[r2SCAN+rVV10] WMnSiS6 (#23): mean atomic volume = 25 Å³ per atom
[r2SCAN] rock-salt RbI (#225): mean atomic volume = 51 Å³ per atom [experiment: volume 49.21 Å³/atom (diffraction)]
[HSEsol] thallium niobium bromide Tl2Nb3Br9 (#12): mean atomic volume = 29 Å³ per atom [experiment: volume 28.82 Å³/atom (diffraction)]
[r2SCAN] barium indium oxide BaIn2O4 (#11): mean atomic volume = 16 Å³ per atom [experiment: BaIn2O4 (P21/c): volume 14.68 Å³/atom (diffraction)]